rhombohedral GaV4Se8: theory against experiment

### Net moment
| source | value | notes |
|---|---|---|
| expt. | 0.06538 μB | saturation moment per atom, rhombohedral distorted lacunar spinel, 1.8 K, SQUID magnetometry |
| expt. | 0.06462 μB | saturation moment per atom, rhombohedral lacunar spinel, single crystal, in a saturating field, SQUID magnetometry |
| PBE | 0.077 μB/atom | calculated |